Calculated properties

Compound & Symmetry & System & Functional & Remark & Result & measured \\
\hline
GeBiInTe$_{4}$ & P2, No. 3 & - & PET-OMAD-S (machine-learned potential) & - & cell volume per atom 31.4 Å^3/atom & - \\
InGa3AlSb5 & Imm2 & - & SevenNet-0 (machine-learned potential) & - & enthalpy of formation -0.14 eV per atom & - \\
Ru$_{4}$CoPtNi$_{2}$ & P4/mmm, No. 123 & - & MACE-MPA-0 (machine-learned potential) & - & Hill-averaged shear modulus G$_{H}$ 127.7 GPa; aggregate Young's modulus Y (VRH) 332.1 GPa; elastic stiffness c11 407.8 GPa; elastic stiffness c12 201.0 GPa; elastic stiffness c13 220.3 GPa; elastic stiffness c33 395.5 GPa & - \\
CsCl-type CoSi & - & - & PBE & doubtful: it includes the strain energy of another functional's geometry & enthalpy of formation -0.38 eV per atom & CoSi (P213): formation enthalpy = -100 kJ/mol (298 K) \\
CuO2 & Cmcm & - & optB86b-vdW & - & electronic density of states near the Fermi level (within about 0.2 eV) 0.785 states/eV per atom & - \\
Na$_{4}$CuPdF$_{8}$ & P-1, No. 2 & -1.2% biaxial strain in the (001) plane & HSE06 & - & calculated band gap 3.40 eV & - \\
Ge$_{5}$SnN$_{8}$ & Pm, No. 6 & -1% biaxial strain in the (100) plane & PBE & - & average electron effective mass 0.21 m_e & - \\
Hf$_{2}$Li & I4/mmm, No. 139 & - & r2SCAN+SOC & - & cell volume per atom 20.7 Å^3/atom & - \\
MgHfTiO$_{5}$ & Amm2, No. 38 & -3% biaxial strain in the (100) plane, other dimensions held & PBEsol & - & strain energy 31.46 meV atom⁻¹; ⟨σ$_{∥}$⟩ (tension positive) -14.73 GPa & - \\
anatase TiO$_{2}$ & I4$_{1}$/amd, No. 141 & +1% uniaxial strain along [001] & LDA & - & cell volume per atom 11.1 Å^3/atom & unstrained TiO2 (I41/amd): volume = 11.36 Å³/atom (diffraction) \\
PtCoSi & P63/mmc & - & PBEsol & - & cell volume per atom 12.3 Å^3/atom & - \\
CoNiGeSi & P21 & -0.5% biaxial strain in the (100) plane & PBE & - & cell volume per atom 11.9 Å^3/atom & - \\
FePt2Ni9 & P4/mmm & +3% biaxial strain in the (110) plane & PBEsol & - & cell volume per atom 11.8 Å^3/atom & - \\
TaNbC2 & R-3m & +3% uniaxial strain along [11-20] & PBEsol & - & electronic density of states near the Fermi level (within about 0.2 eV) 0.348 states/eV per atom; average band velocity magnitude at E$_{F}$ 7.307 10⁵ m/s; strain energy 14.99 meV atom⁻¹; longitudinal stress in uniaxial tension (+) or compression (−) 14.42 GPa & - \\
BaPbZr2O6 & Pmm2 & -3.6% uniaxial strain along [100] & GW (G₀W₀@PBE) & - & calculated min. direct gap 4.854 eV & - \\
Al3As2Sb & Imm2 & +0.8% uniaxial strain along [100] & LDA & - & strain energy 0.487 meV atom⁻¹; longitudinal stress in uniaxial tension (+) or compression (−) 0.803 GPa & - \\